DFT results

Na2HgO2 (I4/mmm), -4.5% biaxial strain in the (001) plane; PBE+D3; energy relative to the unstrained cell 17.39 meV/atom; mean in-plane stress, positive in tension -4.561 GPa
Ti (P6/mmm); GGA-PBEsol; density of states within about 0.2 eV of the Fermi level 0.962 states/eV per atom; mean Fermi velocity 2.347 10⁵ m/s; Drude plasma energy (mean over directions) 3.252 eV; Drude plasma energy (in the basal plane) 3.272 eV; Drude plasma energy (along c) 3.212 eV; resistivity times mean free path, ρλ (mean over directions) 13.82 10⁻¹⁶ Ω m²; vs experimental value: Ti (P63/mmc): plasma energy = 2.52 eV (Drude fit by eye to infrared optical constants)
Be (P63/mmc); GGA-PBEsol; density of states within about 0.2 eV of the Fermi level 0.067 states/eV per atom; Drude plasma energy (mean over directions) 5.755 eV; Drude plasma energy (in the basal plane) 6.126 eV; Drude plasma energy (along c) 4.931 eV; resistivity times mean free path, ρλ (mean over directions) 18.71 10⁻¹⁶ Ω m²; resistivity times mean free path, ρλ (in the basal plane) 17.03 10⁻¹⁶ Ω m²
AlB2-type HfB₂ (P6/mmm); GGA-PBE; density of states within about 0.2 eV of the Fermi level 0.100 states/eV per atom; Drude plasma energy (mean over directions) 4.718 eV; Drude plasma energy (in the basal plane) 4.783 eV; Drude plasma energy (along c) 4.586 eV; resistivity times mean free path, ρλ (mean over directions) 21.55 10⁻¹⁶ Ω m²; resistivity times mean free path, ρλ (in the basal plane) 21.04 10⁻¹⁶ Ω m²
xenotime-type LuAsO₄; GGA-PBE; volume 13 Å³ per atom; vs experimental value: volume = 12.53 Å³/atom (diffraction)
cubic BaF₂, P = 2.5 GPa; PBEsol+D3(BJ); volume 18 Å³ per atom; vs experimental value: BaF2 (Fm-3m) at ambient pressure: volume = 19.86 Å³/atom (diffraction)
antifluorite Li₂Te (Fm3̄m), under uniaxial strain of +2.4% in the [111] direction; GGA-PBEsol; bulk modulus 26 GPa
zinc telluride (ZnTe), under biaxial strain of +1% in the (001) plane, other dimensions fixed; LAK; calculated smallest direct gap 1.653 eV; vs experimental value: unstrained ZnTe (cubic, F-43m): band gap = 2.25 eV (300 K)
WC-type NbN (P-6m2), -2% biaxial strain in the (11-20) plane; revPBE; density of states within about 0.2 eV of the Fermi level 0.113 states/eV per atom; Drude plasma energy (mean over directions) 1.794 eV; resistivity times mean free path, ρλ (mean over directions) 56.24 10⁻¹⁶ Ω m²; energy relative to the unstrained cell 19.90 meV/atom; mean in-plane stress, positive in tension -14.29 GPa; vs experimental value: NbN (Fm-3m): plasma energy = 9.15 eV (film, Drude-Lorentz fit to a published dielectric function)
rock-salt LaS (Fm3̄m), under biaxial strain of -2.4% in the (001) plane, other dimensions fixed; GGA-PBE; lowest optical phonon at the zone centre (negative if imaginary) 250.8 cm⁻¹
hexagonal Na₃Sb; PBE+D3(BJ); electron effective mass 0.07 electron masses
trigonal calcium magnesium arsenide (CaMg₂As₂) (P3̄m1), P = 3 GPa; GGA-PBEsol; lattice constant a 4.274 Å; lattice constant c 6.891 Å; density 3.633 g/cm³; mean distance to the nearest neighbour 2.681 Å; shortest distance from As to its first shell of neighbours 2.605 Å; longest distance from As to its first shell of neighbours 2.986 Å; vs experimental value: CaMg2As2 (Al2CaSi2 type, P-3m1) at ambient pressure: a = 4.34, c = 7.13 Å (X-ray diffraction), density = 3.4 g/cm³ (X-ray density)
tetragonal lanthanum ruthenium phosphide (LaRu₂P₂) (I4/mmm), at the lattice parameters of LaNi₂P₂; WC; density of states within about 0.2 eV of the Fermi level 0.452 states/eV per atom
hexagonal zirconium ruthenium niobium nitride (ZrRuNb₂N₄) (P6̄m2); PET-OMAD-S (machine-learned potential); lowest optical phonon at the zone centre (negative if imaginary) -182.4 cm⁻¹
zinc-blende CdS (F4̄3m), under uniaxial strain of +3.6% in the [111] direction; PBE+SOC; calculated smallest direct gap 0.990 eV; vs experimental value: unstrained CdS (sphalerite, F-43m): band gap = 2.42 eV (298 K)
tetragonal Ti₂VCN₂ (I4/mmm); GGA-PBEsol; bulk modulus 303 GPa